First-principles data

NaK₂I₃ (P3̄m1) by r2SCAN (remark: without LO-TO splitting) → highest Γ-point phonon frequency 149 cm-1
ordered ZrPtGe₀.₅Sn₀.₅ (R3m), on the lattice of Ti2Pt2GeSn by r2SCAN (remark: without LO-TO splitting) → highest Γ-point phonon frequency 269 cm-1
Sb₄O₂S₂TeSe (Cm), +1% uniaxial strain along [010] by r2SCAN+D3(BJ) (remark: without LO-TO splitting) → highest Γ-point phonon frequency 585 cm-1
Sc₂B₂AlN₅ (R3m) by MACE-MPA-0 (machine-learned potential) (remark: without LO-TO splitting) → highest Γ-point phonon frequency 735 cm-1
LiInS (Cmcm) by PET-MAD-S 1.6 (machine-learned potential) (remark: without LO-TO splitting) → highest Γ-point phonon frequency 291 cm-1
Mg₂Al₂Se₃Te₂ (P3̄m1) by HSE06+D3 (remark: without LO-TO splitting) → highest Γ-point phonon frequency 475 cm-1
galena (PbS) (Fm-3m), +1% uniaxial strain along [110] by MACE-MPA-0 (machine-learned potential) (remark: without LO-TO splitting) → highest Γ-point phonon frequency 28 cm-1 [measured: unstrained PbS (Fm-3m): highest zone-centre phonon 65.04 cm⁻¹ (300 K, zone-centre TO phonon)]
Sr₂AlTaO₆ (C2/m) by PBEsol (remark: without LO-TO splitting) → highest Γ-point phonon frequency 856 cm-1
CaAuSb (P6₃mc), +2.4% uniaxial strain along [1-100], other dimensions held by r2SCAN (remark: without LO-TO splitting) → highest Γ-point phonon frequency 207 cm-1
In₄BAs₄Sb (R3m) by PBEsol (remark: without LO-TO splitting) → highest Γ-point phonon frequency 592 cm-1
rutile VO₂ (P4₂/mnm), +1.5% biaxial strain in the (110) plane, other dimensions held by r2SCAN (remark: without LO-TO splitting) → highest Γ-point phonon frequency 603 cm-1 [measured: unstrained VO2 (low-temperature phase, P21/c): highest zone-centre phonon 710 cm⁻¹ (infrared-active, E perpendicular to a_m, infrared spectroscopy)]
L12 AuCu₃ (Pm3̄m) by HISS (remark: without LO-TO splitting) → highest Γ-point phonon frequency 207 cm-1
Ba₂CoGa (R3m), on the lattice of Ba2PtGa by r2SCAN (remark: without LO-TO splitting) → highest Γ-point phonon frequency 159 cm-1
LiBSe2 (I-42d), at 1.5 GPa by r2SCAN+D3(BJ) (remark: without LO-TO splitting) → highest Γ-point phonon frequency 627 cm-1
Ga3Al4P6Sb (R3m) by r2SCAN (remark: without LO-TO splitting) → highest Γ-point phonon frequency 468 cm-1
InGa3P2Sb2 (Amm2) by SevenNet-0 (machine-learned potential) (remark: without LO-TO splitting) → highest Γ-point phonon frequency 291 cm-1